According to EAM (force field), WCoCuAl (P4mm, No. 99) (uniaxial strain ε = +1% along [100]) has an energy relative to the unstrained cell of 0.204 meV/atom and a uniaxial stress, positive in tension of 0.484 GPa. According to SevenNet-l3i5 (machine-learned potential), Lu2Sn2O7 (C2/m) has a volume of 15.8 Å³/atom. According to DFT-PBEsol, Mg2TiGeO6 (R3, No. 146) (biaxially strained by +1% in the (0001) plane) has a volume of 10.1 Å³/atom. At the PBE+U level, Gd3Cu3Sb4 (I-43d) shows a largest spin moment on one atom of 6.920 μB. At the SevenNet-l3i5 (machine-learned potential) level, Au7Cu3 (C2, No. 5) (+3% biaxial strain parallel to (100), zero out-of-plane strain) shows an energy relative to the unstrained cell of 23.15 meV/atom and a mean in-plane stress, positive in tension of 6.875 GPa. At the WC level, ScPbSbBr2 (P-6m2, No. 187) (remark: doubtful: it includes the strain energy of another functional's geometry) shows an energy of formation of -0.41 eV/atom. At the PET-OMat-S (machine-learned potential) level, ZrTiCoSi2 (I-4m2) shows an energy of formation of -0.66 eV/atom. At the DFT-PBEsol level, Pd3AuCu4 (Pmm2, No. 25) shows a lattice constant a of 3.810 Å, a lattice constant b of 5.316 Å, a lattice constant c of 5.273 Å, a density of 11.98 g/cm³, a mean distance to the nearest neighbour of 2.582 Å and a shortest distance from Cu to its first shell of neighbours of 2.557 Å. According to DFT (LDA), InAlS3 (R-3c) has a calculated smallest direct gap of 1.168 eV. According to DFT-PBEsol, HfW2GeO8 (P4/mmm, No. 123) has a density of 10.24 g/cm³, a mean distance to the nearest neighbour of 2.105 Å, a lattice constant a of 3.497 Å, a lattice constant c of 9.898 Å and a mean distance from the W site to its 4 nearest neighbours of 2.044 Å. Experimentally, MgSiAs2 (I-42d) has a band gap of 1.83 eV. At the DFT-PBE level, chalcopyrite magnesium silicon arsenide (I-42d, No. 122) shows a calculated band gap of 1.26 eV. When MoS2 (P63/mmc) at ambient pressure is measured, the highest zone-centre phonon is 470 cm⁻¹ (300 K, infrared reflectivity). At the PET-OMat-S+D3(BJ) (machine-learned potential) level, 3R-molybdenum disulfide (R3m, No. 160) (under an applied pressure of 2 GPa) (remark: without LO-TO splitting) shows a top optical phonon of 454 cm-1. Experimentally, ScN (Fm-3m) has a bulk modulus of 221 GPa (powder, synchrotron XRD in a diamond anvil cell to 53.9 GPa). According to rev-vdW-DF2, ScN (scandium nitride) (Fm-3m, No. 225) (lattice parameters set to InN values) has a bulk modulus of 107 GPa. According to MACE-MPA-0+D3(BJ) (machine-learned potential), 4H-tin disulfide (P63mc, No. 186) has a volume of 22.2 Å³/atom. According to RPBE, ordered CuIn0.5Al0.5O2 (C2/m, No. 12) has a volume of 12.6 Å³/atom. According to DFT (r2SCAN), Mg2CdZn3O6 (Pmmm, No. 47) (biaxially strained by -0.8% in the (001) plane) has an energy relative to the unstrained cell of 1.438 meV/atom and a mean in-plane stress, positive in tension of -2.721 GPa.